DFT results

Experimentally, IrGe (Pnma) has a volume of 15.37 Å³/atom (diffraction). When IrGe [Pnma] is calculated with r²SCAN, the volume is 15.7 Å³/atom.
We ran HSE on As₁₆S₁₇ [P2] and found that its volume is 33.7 Å³/atom.
When Ga₁₆Sn₇OsO₃₂ [Cm] is calculated with r²SCANh, the volume is 14.6 Å³/atom.
When ZnSn(BO₃)₂ [R-3] is calculated with r²SCAN, the volume is 9.6 Å³/atom.
We ran r²SCAN on Sc₇V₈TcO₃₂ [C2] and found that its volume is 10.4 Å³/atom.
Measurements on NaCuTe (P4/nmm) find a volume of 22.73 Å³/atom (diffraction). We ran r²SCAN on NaCuTe [P4/nmm] and found that its volume is 22.5 Å³/atom.
When ScCo₂Ni₂InSn₂ [P-4m2] is calculated with r²SCAN, the volume is 15.3 Å³/atom.
We ran r²SCAN on Sc₅Si₆ [Cmcm] and found that its volume is 17.7 Å³/atom.